Computed values

| formula | symmetry | system | method | volume per atom [Å³ per atom] | observed |
|---|---|---|---|---|---|
| 3C-AlN | - | - | DFT-LDA | 10.2 | AlN (P63mc): volume = 10.43 Å³/atom (diffraction) |
| Ga$_{2}$Th | I4$_{1}$/amd | +1.6% biaxial strain in the (001) plane | MACE-MPA-0 (machine-learned potential) | 22.9 | unstrained Ga2Th (I41/amd): volume = 21.95 Å³/atom (diffraction) |
| NiPdCoFe$_{3}$ | Amm2 | +0.75% uniaxial strain along [001] | EAM (force field) | 12.1 | - |
| CaTiNP | R3m | - | GGA-PBE | 15.1 | - |
| ordered Mg$_{0.125}$Zn$_{0.875}$O | Pm | +1.6% uniaxial strain along [010] | GGA-PBE | 12.4 | - |
| ScN | P6$_{3}$/mmc | started as NiAs type | GGA-PBE | 11.9 | ScN (Fm-3m): volume = 10.94 Å³/atom (diffraction) |
| Co$_{3}$Ti$_{3}$Ge$_{2}$Si | P$\bar{6}$ | +0.75% biaxial strain in the (10-10) plane | GGA-PBEsol | 13.2 | - |
| Sn$_{3}$Zn$_{2}$O$_{8}$ | C2/m | at 4.5 GPa | PBE+D3(BJ) | 12.4 | - |